First-principles data

tetragonal Mn2Sb [P4/nmm] by PBE+U -> lattice constant a 4.443 Å, lattice constant c 6.728 Å; vs measured: a = 4.1 Å
InTe [Fm-3m] by BLYP -> lattice constant a 6.495 Å; vs measured: a = 6.177 Å (298 K)